Task: estimate the BEEF-vdW result for Nb1 Si4 Ta2 W1 (Pmm2) (remark: doubtful: it includes the strain energy of another functional's geometry).
Answer: heat of formation -0.21 eV per atom

Task: estimate the r2SCAN+D3(BJ) result for Br1 I1 Nb1 S2 (P1̄) (on the lattice of NbSe2IBr) (remark: without LO-TO splitting).
Answer: highest optical phonon frequency at Γ 587 cm^-1

Task: estimate the PET-OMat-S+D3(BJ) (machine-learned potential) result for H6 Pd1 Rb2 (Fm3̄m) (-0.8% uniaxial strain along [110]).
Answer: atomic volume 16.5 A^3/atom

Q: What does r2SCAN+D3(BJ) give for Mo1 O4 S4 W3 (Pm) (-3% uniaxial strain along [100], other dimensions held)?
A: The frequency of the lowest Γ-point optical mode (negative values denote imaginary frequencies) is 18.42 cm^-1.

Q: What does r2SCAN give for Ca1 Se6 Sn4 Sr1 (C2/m) (remark: doubtful: the cells may differ in a second way, such as a distortion that only some of them made, so their differences needn't come from the stated change)?
A: The orientationally averaged electronic relative permittivity ε_r,∞ is 14.60.

Task: estimate the PET-OMAD-S (machine-learned potential) result for Al1 As4 In2 Sc1 (R3m).
Answer: B_0 58 GPa

Q: What does HSE06 give for Co3 In1 N1 (Pm3̄m) (remark: doubtful)?
A: The heat of formation is 0.04 eV per atom.

Q: What does r2SCAN give for tristrontium tungstate (C2/m)?
A: The heat of formation is -2.97 eV per atom.

Task: estimate the PBEsol result for In2 Na2 Se3 Te1 (C2).
Answer: heat of formation -0.71 eV per atom

Q: What does LDA give for Lu2 Se1 Sn1 (R3̄m) (on the lattice of La2SnSe)?
A: The DOS near E_F (about ±0.2 eV) is 0.230 states/eV per atom and the Fermi velocity averaged over the Fermi surface is 4.565 10⁵ m/s.

Task: estimate the PBEsol result for SrLaPt4 (C2/m).
Answer: computed energy gap 0.00 eV

Q: What does r2SCAN+SOC give for Al1 Ge1 Ta4 (I422)?
A: The computed energy gap is 0.00 eV.

Q: What does EAM (force field) give for Au2 Pt3 (P3̄m1) (+3% biaxial strain in the (11-20) plane, other dimensions held) (remark: without LO-TO splitting)?
A: The highest optical phonon frequency at Γ is 114 cm^-1.

Task: estimate the r2SCAN result for Ag1 F1 Se1 Sn1 (P4/nmm).
Answer: hole eff. mass (directional harmonic avg.) 0.536 m_e

Q: What does HISS give for Al2 La2 S3 Se1 (Pm)?
A: The computed energy gap is 1.88 eV.

Q: What does LDA give for Al1 Ga2 N1 P2 (Cm)?
A: The atomic volume is 16.6 A^3/atom.

Q: What does r2SCAN give for Ga4SnSb2Se (I-42m)?
A: The heat of formation is -0.25 eV per atom.

Task: estimate the r2SCAN result for TaHf2AlB8 (P6/mmm) (on the lattice of TaNb2AlB8).
Answer: DOS near E_F (about ±0.4 eV) 0.161 states/eV per atom

Q: What does vdW-DF2 give for AgCaScF6 (P3)?
A: The computed minimum direct energy gap is 3.673 eV.

Q: What does r2SCAN give for ordered Cd₀.₆Zn₀.₄Te (I4̄m2)?
A: The computed energy gap is 1.30 eV.
As measured, Cd0.6Zn0.4Te (alloy, F-43m) has a band gap of 1.84 eV (film, 4.5 K, exciton photoluminescence plus binding energy).

Task: estimate the r2SCAN result for Br3 Cs1 Pd1 (C2/m) (+4.5% biaxial strain in the (100) plane).
Answer: atomic volume 39.1 A^3/atom

Q: What does PET-OMat-S (machine-learned potential) give for B1 C1 Nb1 Ta1 W2 (P1)?
A: The transverse elastic wave velocity in the polycrystal is 2.802 km s⁻¹ and the θ_D from the mean sound velocity is 391.1 K.

Q: What does LDA give for Br2 Cd1 I2 Pb1 (C2/m) (+2.25% shear strain between [010] and [001]) (remark: without LO-TO splitting)?
A: The highest optical phonon frequency at Γ is 142 cm^-1.

Q: What does LDA give for K2GeSeTe (P21/m)?
A: The hole eff. mass (directional harmonic avg.) is 0.363 m_e.

Task: estimate the PET-OMat-S (machine-learned potential) result for As3 B1 In3 Sb1 (Amm2).
Answer: θ_D from the mean sound velocity 253.8 K

Q: What does HSE06 give for CdZn3Se2Te2 (P3m1)?
A: The computed energy gap is 0.87 eV.

Q: What does r2SCAN give for Au3 Rb1 S2 (P3̄m1)?
A: The frequency of the lowest Γ-point optical mode (negative values denote imaginary frequencies) is 43.29 cm^-1.

Task: estimate the HSE06 result for Co1 Ni3 Si8 (Cmmm).
Answer: computed energy gap 0.00 eV

Q: What does AM05 give for AgCuSc2Se4 (I-42m) (+0.75% uniaxial strain along [001])?
A: The atomic volume is 25.3 A^3/atom.

Q: What does MACE-MPA-0 (machine-learned potential) give for Ga5 Mg1 O8 (F4̄3m)?
A: The G_H is 66.52 GPa, the Young's modulus E in the Hill approximation is 172.5 GPa, the C11 is 196.1 GPa, the C12 is 113.6 GPa, the C44 is 91.64 GPa and the Poisson's ratio from the Hill-averaged bulk and shear moduli is 0.296.

Task: estimate the HSE06+BSE result for Hf2SnO6 (P-31m).
Answer: ground-state direct-exciton binding energy 0.523 eV and BSE refractive index at 589 nm 2.136

Task: estimate the HISS result for Ca2WSe5 (C2).
Answer: computed minimum direct energy gap 1.559 eV